- Pd$_3$Pt$_3$Fe$_2$ [No. 99]: GGA-PBEsol net magnetic moment μ 1.05 Bohr magnetons per atom
- LaFeO$_3$ (lanthanum orthoferrite) [No. 167], initial space group R$\bar{3}$c: GGA-PBEsol net magnetic moment μ 0.61 Bohr magnetons per atom [measured: LaFeO3 (orthorhombic perovskite, Pnma): saturation moment per atom = 0.0088 μB (single crystal, in a saturating field, weak ferromagnetic moment of canted antiferromagnet, bulk)]
- InMo$_2$Zr$_2$Te$_8$ [No. 44], ε$_{biax}$ = -0.5% in the (001) plane: GGA-PBE net magnetic moment μ 0.04 Bohr magnetons per atom
- FeSO4 [Cmcm]: HSE06 net magnetic moment μ 0.67 Bohr magnetons per atom
- MnAuC$_2$O$_6$ [No. 148]: GGA-PBE net magnetic moment μ 0.40 Bohr magnetons per atom
- TiKSSe [No. 25]: GGA-PBEsol net magnetic moment μ 0.24 Bohr magnetons per atom
- Ni2SiO4 [Fd-3m]: r²SCAN net magnetic moment μ 0.57 Bohr magnetons per atom
- Zn$_2$EuGe$_2$ [No. 139], under an applied pressure of 0.5 GPa: GGA-PBEsol net magnetic moment μ 1.39 Bohr magnetons per atom [measured: Zn2EuGe2 (I4/mmm) at ambient pressure: saturation moment per atom = 1.32 μB (powder, in a saturating field, 2 K, magnetization at 5.5 T)]
- Co$_3$RuNb$_2$ [No. 194]: GGA-PBEsol net magnetic moment μ 0.18 Bohr magnetons per atom
- PdNi [No. 187]: GGA-PBEsol net magnetic moment μ 0.53 Bohr magnetons per atom
- Bi2FeGaO6 [R3]: HSE06 net magnetic moment μ 0.50 Bohr magnetons per atom
- Co$_3$La$_2$ [No. 64], +3% strain applied along the [100] axis: r²SCAN net magnetic moment μ 0.64 Bohr magnetons per atom
- CrCl$_2$ (chromous chloride) [No. 34], ε$_{biax}$ = -0.8% in the (001) plane: GGA-PBEsol net magnetic moment μ 0.00 Bohr magnetons per atom
- Cs4Co2O5 [C2/c]: r²SCAN net magnetic moment μ 0.00 Bohr magnetons per atom
- ordered Ta$_{0.5}$Nb$_{0.5}$Co$_2$ [No. 166], (11$\bar{2}$0)-layered antiferromagnetic order: r²SCAN net magnetic moment μ 0.01 Bohr magnetons per atom
- Co$_3$Fe$_8$Si$_5$ [No. 221]: GGA-PBE net magnetic moment μ 0.78 Bohr magnetons per atom
- CuAl2-type CrSb2 [I4/mcm], spins alternating (110) planes: rSCAN net magnetic moment μ 0.00 Bohr magnetons per atom [measured: CrSb2 (I4/mcm): saturation moment per atom = 0.4 μB (saturation moment)]
- TaCoAl2 [Fmmm], -0.8% uniaxial strain along [010]: GGA-PBEsol net magnetic moment μ 0.00 Bohr magnetons per atom
- VTiI$_6$ [No. 162], uniaxially strained by +1% along [0001], zero transverse strain: GGA-PBE net magnetic moment μ 0.33 Bohr magnetons per atom
- FeB-type manganese monoboride: LDA (VWN) net magnetic moment μ 0.82 Bohr magnetons per atom [measured: saturation moment per atom = 0.9182 μB (powder, magnetometry)]
- FeCo [No. 38], ε$_{biax}$ = -1.2% in the (100) plane: GGA-PBEsol net magnetic moment μ 2.12 Bohr magnetons per atom [measured: unstrained FeCo (CsCl type (B2), Pm-3m): saturation moment per atom = 2.35 μB (atomically ordered)]
- Cu$_{11}$Ag$_3$Co$_2$ [No. 156], -1.6% strain applied along the [0001] axis: LDA net magnetic moment μ 0.18 Bohr magnetons per atom
- CuF$_2$ (cupric fluoride) [No. 61], uniaxially strained by +1% along [100], zero transverse strain: rVV10 net magnetic moment μ 0.00 Bohr magnetons per atom
- Cu2Fe2PAs [P4mm]: GGA-PBEsol net magnetic moment μ 0.04 Bohr magnetons per atom